Computed values

TiSiO4 (P2); r2SCAN; electron band mass: 1.79 m_0
rhombohedral AgBiSe2 (R-3m, no. 166), uniaxial strain ∥ [0001]: +3%, transverse dimensions constant; LDA (remark: doubtful: the gap is so narrow that the bands may be crossed or inverted); calculated band gap Eg: 0.12 eV [observed: unstrained AgBiSe2 (P-3m1): band gap 0.6 eV (at an unstated temperature)]
Sc2O2Se (I4/mmm, no. 139), at 5 gigapascals; mBJ; electron band mass: 8.36 m_0
CuAlI4, two-dimensional structure, -0.5% in-plane biaxial strain; PW91; electron affinity: 4.27 eV
Ru5Pt3 (P-6m2, no. 187), (0001) biaxial strain, ε = +0.8%; MACE-MPA-0 (machine-learned potential); V/N: 14.7 Å³/atom
Ge8SSe7 (Cm, no. 8), uniaxially strained by -0.75% along [010]; LDA (remark: doubtful); harmonic average of the effective mass of holes over crystal directions: 0.399 m_0
RuNiGe2 (P21/m, no. 11), (001) biaxial strain, ε = -1.2%; LDA; D(E) averaged from about 0.2 eV below to about 0.2 eV above EF: 0.397 states/eV per atom; ΔE vs. the undeformed cell: 3.209 meV/atom; average in-plane normal stress (+ tensile, − compressive): -3.213 GPa
Au7Pd3Sn2Bi3 (P3m1, no. 156); PBE; ΔEf: -0.09 eV per atom
D019 Ti3Ga, uniaxially strained by +0.75% along [11-20]; AM05; V/N: 15.8 Å³/atom [observed: unstrained Ti3Ga (P63/mmc): volume 16.54 Å³/atom (diffraction)]
CuZr (Cmcm); SCAN (remark: doubtful: it includes the strain energy of another functional's geometry); energy relative to the Cm phase: 8.03 meV/atom
L12 ScAl3, at 8 gigapascals; PBE; V/N: 16.0 Å³/atom
Ba3SnI8 (P3m1, no. 156); rev-vdW-DF2; ΔEf: -1.75 eV per atom
4H-SiC (P63mc), started as P63mc; GFN1-xTB (tight binding); V/N: 11.3 Å³/atom [observed: SiC (27-layer polytype, R3m): volume 10.34 Å³/atom (diffraction)]
BaSrHfPbO6 (F-43m, no. 216); PBEsol; V/N: 14.6 Å³/atom
Ge3Cl8 (P21/c), -0.8% uniaxial strain along [010]; LDA; calculated direct band gap: 1.507 eV
L12 Pt3Ga; PET-MAD-S 1.6 (machine-learned potential); longitudinal sound speed in the polycrystalline material: 4.088 km/s; transverse wave speed cT in a polycrystalline solid: 1.928 km/s; θD from the mean sound velocity: 262.3 K
Cu3Se2 (P-421m, no. 113), +2% biaxial (001) strain at constant perpendicular cell length; r2SCAN; mean nearest-neighbour distance: 2.468 Å; distance from copper to the closest atom in its first coordination shell: 2.446 Å; maximum first-shell Cu–neighbour separation r_max: 2.689 Å
PbZnTe2 (P3m1); PBE+D3; V/N: 36.7 Å³/atom
PbMg2Se3 (P-3m1, no. 164); SCAN; calculated band gap Eg: 1.42 eV
Sn4GeSi7 (Cm, no. 8), uniaxially strained by +1% along [010]; r2SCAN; maximum first-shell Si–neighbour separation r_max: 2.621 Å; mean transverse strain ε_trans: -0.224 %
WVO4 (I-4m2); PBEsol; ΔEf: -2.19 eV per atom
CsLaTe2 (R-3m, no. 166); HSE06@PBE; calculated direct band gap: 2.699 eV
GeSi3O8 (P2/m, no. 10), uniaxial strain ∥ [100]: -3.6%, transverse dimensions constant; PBE0; calculated direct band gap: 6.696 eV
fluorite SiO2; r2SCAN (remark: doubtful: it includes the strain energy of another functional's geometry); energy relative to the P3221 phase: 1304 meV/atom
TiGeO4 (P-4m2, no. 115); rev-vdW-DF2; length of lattice vector a: 3.314 Å; unit-cell edge length c: 5.426 Å; theoretical density: 5.141 g/cm³; mean nearest-neighbour distance: 1.861 Å
Cd2STe (C2/m, no. 12); PBEsol; V/N: 23.5 Å³/atom
ZrNbGe2 (Immm); WC; D(E) averaged from about 0.2 eV below to about 0.2 eV above EF: 0.458 states/eV per atom; Fermi velocity averaged over the Fermi surface: 5.720 10⁵ m/s
GeSnO4 (Cmmm, no. 65); PBEsol (remark: doubtful); total (electronic + ionic) dielectric constant: 13.6
GeHfO4 (F-43m, no. 216); PET-MAD-S 1.6 (machine-learned potential); V/N: 25.1 Å³/atom [observed: GeHfO4 (I41/a): volume 10.34 Å³/atom (diffraction)]
GaAlO3 (Cm), +3% uniaxial strain along [100]; PBE0@PBE; calculated band gap Eg: 5.42 eV [observed: GaAlO3 (alloy, R-3c): band gap 6.45 eV (film, XPS energy-loss onset)]
Pb2BiTaO6 (Pmm2, no. 25); rVV10; ΔEf: -1.86 eV per atom
ZnCdHfGeO6 (R3, no. 146), (0001) biaxial strain, ε = +1.5%; PBE; length of lattice vector a: 5.424 Å; unit-cell edge length c: 13.63 Å; theoretical density: 7.528 g/cm³; mean nearest-neighbour distance: 2.000 Å; distance from oxygen to the closest atom in its first coordination shell: 1.937 Å; maximum first-shell O–neighbour separation r_max: 2.198 Å